First-principles data

Crystal	Space group	System	lab value	Functional	Remark	Top optical phonon [cm⁻¹]
hcp metallic silver	-	+0.75% shear strain between [11-20] and [0001]	-	SCC-DFTB (tight binding)	without LO-TO splitting	108
KAuSe2	P4/mbm	-	highest zone-centre phonon 231 cm⁻¹ (far-infrared absorption)	HSE06 hybrid DFT	without LO-TO splitting	234
orthorhombic RuPdCuGa	Pmmm	-	-	DFT (PBEsol)	without LO-TO splitting	267
cubic Mn2RuSn	F-43m	on the lattice of Mn2FeSn	-	PET-OMat-S (machine-learned potential)	without LO-TO splitting	264
trigonal LiTlZrF6	P312	+1.5% biaxial strain in the (0001) plane	-	r2SCAN meta-GGA	without LO-TO splitting	571
cubic K2PdH6	Fm-3m	on the lattice of Rb2PdH6	-	r2SCAN+D3(BJ)-ATM	without LO-TO splitting	1954
rhombohedral LaAgO3	R-3c	-	-	r2SCAN meta-GGA	without LO-TO splitting	567
hexagonal KCuS	P63/mmc	-	-	DFT (PBEsol)	without LO-TO splitting	261
tetragonal LaRhGe	I41md	-	-	DFT (PBEsol)	without LO-TO splitting	263
tetragonal Ca4PbTe5	I4/mmm	at 2 GPa	-	r2SCAN meta-GGA	without LO-TO splitting	198
tetragonal BaZnCd3	I4mm	on the lattice of BaZnIn3	-	r2SCAN meta-GGA	without LO-TO splitting	122
rutile SnO2	P42/mnm	+0.8% uniaxial strain along [110]	unstrained SnO2 (P42/mnm): highest zone-centre phonon 781 cm⁻¹ (Raman)	PET-OMat-S (machine-learned potential)	without LO-TO splitting	697
Ga5AsSb4	Cm	-	-	DFT (PBEsol)	without LO-TO splitting	244
monoclinic SrTiNb2O8	C2/m	-	-	SevenNet-0 (machine-learned potential)	without LO-TO splitting	894
L12 TaIr3	Pm-3m	at 8 GPa	-	r2SCAN meta-GGA	without LO-TO splitting	188
NiCu2	I4/mmm	-2.4% uniaxial strain along [110], other dimensions held	-	optPBE-vdW	without LO-TO splitting	249
cubic HfNH	F-43m	-	-	HSE06 hybrid DFT	without LO-TO splitting	1214
Ba2PtH4	I4/mmm	on the lattice of Sr2PtH4	-	r2SCAN meta-GGA	without LO-TO splitting	2045
tetragonal Cu3AgCl4	I-42m	-	-	DFT-LDA	without LO-TO splitting	265
tetragonal CaAl2GaSi	I4mm	on the lattice of BaAl2GaSi	-	DFT (PBEsol)	without LO-TO splitting	312
tetragonal Ca2InGaN2	P4mm	at 6 GPa	-	HSE06 hybrid DFT	without LO-TO splitting	748
tetragonal Ti2CuGe	P4/mmm	-1% biaxial strain in the (001) plane	-	optB88-vdW	without LO-TO splitting	303
1T-hafnium(IV) selenide	P-3m1	+0.8% uniaxial strain along [1-100]	-	r2SCAN+D3(BJ)	without LO-TO splitting	220
rhombohedral Ga4Al3P3Sb4	R3m	+2.25% shear strain between [0001] and [1-100]	-	DFT (PBEsol)	without LO-TO splitting	423
tetragonal Mg5CdO6	P4/mmm	-	-	DFT (PBEsol)	without LO-TO splitting	656
monoclinic NiPdAg2O4	P2/m	+2% biaxial strain in the (001) plane, other dimensions held	-	PET-MAD-S 1.6 (machine-learned potential)	without LO-TO splitting	654
TiV5Sb2	P-4m2	-	-	DFT (PBEsol)	without LO-TO splitting	284
orthorhombic CoIrGe2	Pmn21	+2% uniaxial strain along [010]	-	PET-MAD-S 1.6 (machine-learned potential)	without LO-TO splitting	286
monoclinic NaSr2AcTe2Se2	P2/m	+3% uniaxial strain along [010]	-	DFT (PBEsol)	without LO-TO splitting	169
Ba2SeH2	I4/mmm	-0.5% biaxial strain in the (100) plane	-	PET-OMat-S+D3(BJ) (machine-learned potential)	without LO-TO splitting	853
tetragonal TiCo3Zn2	P4/mmm	-	-	HSE06 hybrid DFT	without LO-TO splitting	320
rhombohedral gallium monosulfide	R-3m	-	GaS (3R rhombohedral R-3m): highest zone-centre phonon 362 cm⁻¹ (film, Raman)	rev-vdW-DF2	without LO-TO splitting	351